Calculated properties

[TASK] aluminum niobate (No. 18), (010) face, film thickness 4.9 Å: calculated bandgap = 3.8 eV
[HISS] Al7As4Sb3 (Imm2): calculated largest energy gap near the Fermi level = 1.648 eV, calculated gap between the highest occupied and lowest unoccupied levels = 1.648 eV; vs measured: Al7As4Sb3 (alloy, F-43m): band gap = 1.64 eV (film, photocurrent spectrum)
[r2SCAN+SOC] In₅AlAs₆ (No. 6), neutral In vacancy (site 4 of 5), 24-atom cell, μ_i = μ_i(pure element) (remark: doubtful: it includes the strain energy of another functional's geometry): formation enthalpy = 3.8 eV
[vdW-DF3-opt1] Sc₂GeSb₂Te₇ (No. 164), substitutional As on the Te site (next to 3 Sc), 1 out of 21 (remark: doubtful: it includes the strain energy of another functional's geometry): energy of substitution = 1.1 eV
[MACE-MPA-0 (machine-learned potential)] Zr2Ta3Si4 (P21/c), (010) surface, 10.2 Å film: surface energy σ = 2.4 J m-2
[r²SCAN] L12 TaCo3 (Pm-3m), Si substituting for Co, 1 in 24: energy of substitution = -1.0 eV
[r²SCAN] TaMoB, (001) film, about 8 Å thick (on the ordered crystal's own axes): vacuum work function = 3.8 eV
[PBEsol] In₂Ga₂S₃Se₃ (No. 5), neutral Se vacancy (site 1 of 2), 30-atom cell, μ_i = μ_i(pure element): formation enthalpy = 2.2 eV
[mBEEF] BaBiBS₄ (No. 2), substitutional In on the B site, 1 out of 6 (remark: doubtful: it includes the strain energy of another functional's geometry): energy of substitution = 1.3 eV
[HSE06] Sr₂PdAg, (110) surface slab, ~13 Å thick, outermost Ag replaced by Au (remark: doubtful): mean density of states in a window of roughly ±0.2 eV centred on E_F = 0.427 states/eV per atom
[HSE06] cerium(IV) silicate (No. 141), (110) face, film thickness 9.9 Å: calculated E_g (direct) = 3.403 eV
[MS-B86bl] Ga₃Al₄P₂As₅ (No. 119), substitutional Si on the Al site (next to 2 As and 2 P), 1 out of 8 (remark: doubtful: it includes the strain energy of another functional's geometry): energy of substitution = 2.0 eV
[MS-PBEl] In₃Al₂PSb₄ (No. 8): electron effective mass = 0.05 m0
[HSE06] BaYCuSe3 (P21/m), (010) surface, 6.1 Å film: electron affinity χ = 3.0 eV
[MS0] Ba2TlNbO6 (R-3), neutral Ba vacancy, 40-atom cell: net spin magnetisation per cell = 2 μB, maximum local spin moment = 0.121 μB
[HSEsol+SOC] Ta₂Mo₅ (No. 166), (0001) face, film thickness 6.4 Å (remark: doubtful: it includes the strain energy of another functional's geometry): surface energy σ = 3.6 J m-2